{"compound": "CrAl4", "space_group": "I4/m", "method": "PET-OMat-S (machine-learned potential)", "Voigt–Reuss–Hill shear modulus [GPa]": 48.36, "Hill Young's modulus EH [GPa]": 124.8, "second-order elastic constant C11 [GPa]": 173.9, "second-order elastic constant C12 [GPa]": 64.37, "second-order elastic constant C13 [GPa]": 85.95, "second-order elastic constant C33 [GPa]": 100.9}
{"compound": "Cs2InBr5", "space_group": "P4/mmm", "method": "DFT (PBEsol)", "Voigt–Reuss–Hill shear modulus [GPa]": 5.06, "Hill Young's modulus EH [GPa]": 13.14, "second-order elastic constant C11 [GPa]": 19.99, "second-order elastic constant C12 [GPa]": 1.80, "second-order elastic constant C13 [GPa]": 5.02}
{"compound": "Pd2Co3Pt2Ni", "space_group": "I-4m2", "method": "PET-OMat-S (machine-learned potential)", "Voigt–Reuss–Hill shear modulus [GPa]": 87.91, "Hill Young's modulus EH [GPa]": 223.3, "second-order elastic constant C11 [GPa]": 243.7, "second-order elastic constant C12 [GPa]": 128.8, "second-order elastic constant C13 [GPa]": 120.7, "second-order elastic constant C33 [GPa]": 230.1}
{"compound": "copper(I) chloride", "space_group": "F-43m", "system": "on the lattice of CuBr", "experimental value": "unstrained CuCl (F-43m): shear modulus 8.9 GPa, Young's modulus 24.8 GPa, C11 45.4 GPa (single crystal, 300 K); unstrained CuCl (cubic, F-43m): C12 36.3 GPa (single crystal, 298 K), C44 13.6 GPa (single crystal, 298 K)", "method": "GFN1-xTB (tight binding)", "Voigt–Reuss–Hill shear modulus [GPa]": 16.74, "Hill Young's modulus EH [GPa]": 41.99, "second-order elastic constant C11 [GPa]": 43.28, "second-order elastic constant C12 [GPa]": 21.06, "second-order elastic constant C44 [GPa]": 22.04}
{"compound": "Sc2SbS", "space_group": "R-3m", "system": "on the lattice of Sc2BiS", "method": "SevenNet-l3i5 (machine-learned potential)", "Voigt–Reuss–Hill shear modulus [GPa]": 26.99, "Hill Young's modulus EH [GPa]": 72.78, "second-order elastic constant C11 [GPa]": 111.3, "second-order elastic constant C12 [GPa]": 49.21, "second-order elastic constant C13 [GPa]": 70.07, "second-order elastic constant C33 [GPa]": 128.2}
{"compound": "TaNb3Pd2Si4", "space_group": "Cm", "method": "PET-OMat-S (machine-learned potential)", "Voigt–Reuss–Hill shear modulus [GPa]": 90.36, "Hill Young's modulus EH [GPa]": 234.1, "Poisson's ratio (Voigt–Reuss–Hill average)": 0.295, "longitudinal wave velocity of the polycrystalline aggregate [km/s]": 6.082, "polycrystalline shear wave velocity [km/s]": 3.277, "θD^el [K]": 436.9}
{"compound": "NiPdSn8", "space_group": "C222", "method": "PET-OMat-S (machine-learned potential)", "Voigt–Reuss–Hill shear modulus [GPa]": 19.24, "Hill Young's modulus EH [GPa]": 50.98, "Poisson's ratio (Voigt–Reuss–Hill average)": 0.325, "longitudinal wave velocity of the polycrystalline aggregate [km/s]": 3.118, "polycrystalline shear wave velocity [km/s]": 1.588, "θD^el [K]": 183.0}
{"compound": "Pt2Pd3Ni3", "space_group": "Pmmm", "method": "SevenNet-l3i5 (machine-learned potential)", "Voigt–Reuss–Hill shear modulus [GPa]": 67.84, "Hill Young's modulus EH [GPa]": 182.4, "Poisson's ratio (Voigt–Reuss–Hill average)": 0.345, "longitudinal wave velocity of the polycrystalline aggregate [km/s]": 4.641, "polycrystalline shear wave velocity [km/s]": 2.260, "θD^el [K]": 314.9}